First-principles data

Ge1 Rb8 S8 Sn1 in F-43m, no. 216, +0.5% uniaxial strain along [001] / PBEsol / energy relative to the unstrained cell: 0.048 meV/atom / uniaxial stress, positive in tension: 0.125 GPa
Y2GeTiO6 in R32 / PBEsol / computed band gap: 0.8 eV
As1 In2 Sb1 in P-4m2, no. 115, at 3 GPa / HSE06 (remark: doubtful: the gap is so narrow that the bands may be crossed or inverted) / computed smallest direct gap: 0.129 eV; vs lab value: InAs0.50Sb0.50 (alloy, zinc blende, F-43m): band gap 0.11 eV (film, 5 K, magneto-infrared transmission)
YAlO3 in R32 / HSE06@PBE / computed band gap: 6.0 eV
HfZrTi2Se8 in P422 / HSE06 / computed smallest direct gap: 0.531 eV
B1 Ga1 N1 P1 in P-6m2, no. 187, +1% biaxial strain in the (0001) plane, other dimensions held / PBE+D3(BJ) / mean distance to the nearest neighbour: 1.866 Å / shortest distance from B to its first shell of neighbours: 1.866 Å / longest distance from B to its first shell of neighbours: 1.866 Å
palladium monosilicide in P2_13, no. 198 / PBE / density of states within about 0.2 eV of the Fermi level: 0.313 states/eV per atom
Al2 As6 In5 Sb1 in Imm2, no. 44 / PBE0 / computed smallest direct gap: 1.155 eV
Mo1 Se4 Sn1 in P-6m2, no. 187, -1% biaxial strain in the (0001) plane / LDA / density of states within about 0.2 eV of the Fermi level: 0.341 states/eV per atom
ZrVSe2Te2, sheet, +1.6% biaxial strain in its plane / PW91 / net magnetic moment: 0.2 μB/atom
Fe6PtCo in P4/mmm, -1.5% biaxial strain in the (110) plane / MACE-MPA-0 (machine-learned potential) / energy relative to the unstrained cell: 3.491 meV/atom / mean in-plane stress, positive in tension: -2.893 GPa
Cu2SiO4 in Fd-3m / WC / computed band gap: 0.0 eV
In1 N4 Sc2 Y1 in I4/mmm, no. 139, -2.4% uniaxial strain along [110] / LDA / energy relative to the unstrained cell: 7.506 meV/atom / uniaxial stress, positive in tension: -8.221 GPa
Au2 Zn1 in Fd-3m, no. 227 / PBEsol / volume: 19 Å³/atom
B1 scandium monosulfide / PBE / formation energy: -1.9 eV/atom; vs lab value: formation enthalpy -413 kJ/mol (powder, 298 K, mass-loss Knudsen effusion)
Mn1 Ni1 P2 S6, 2D sheet, -1% uniaxial strain along a shortest lattice vector / PBE / largest spin moment on one atom: 4.288 μB / energy relative to the unstrained cell: 0.689 meV/atom / uniaxial stress, positive in tension: -0.679 N/m
Al1 In1 N2 in P-6m2, no. 187, at 4 GPa / PBE / volume: 13 Å³/atom
Nb1 O6 Pb2 Zr1 in P4/mmm, no. 123, at 8 GPa / PBEsol / volume: 13 Å³/atom
Ge1 Sn1 Te2 in Pm, no. 6, +2% biaxial strain in the (001) plane / PBE / energy relative to the unstrained cell: 5.829 meV/atom / mean in-plane stress, positive in tension: 1.478 GPa
Nb2 O8 V1 W1 in Pmmm, no. 47 / PBEsol / density of states within about 0.4 eV of the Fermi level: 0.483 states/eV per atom / spin polarisation near the Fermi level: 27.67 % / largest spin moment on one atom: 1.730 μB
Hf1 Pb2 Se6 Ti1 in Pmm2, no. 25 / PBE / formation energy: -0.8 eV/atom
wurtzite GaAs in P63mc / PBEsol+D3 / lowest optical phonon at the zone centre (negative if imaginary): 50.18 cm⁻¹
Co1 Ni1 Pt1 Si6 in I4mm, no. 107, at 6 GPa / LDA / density of states within about 0.2 eV of the Fermi level: 0.136 states/eV per atom
Al1 In1 N4 Sc2 in P-4m2, no. 115 / PBEsol (remark: doubtful) / hole mass (harmonic mean over directions): 5.978 m_e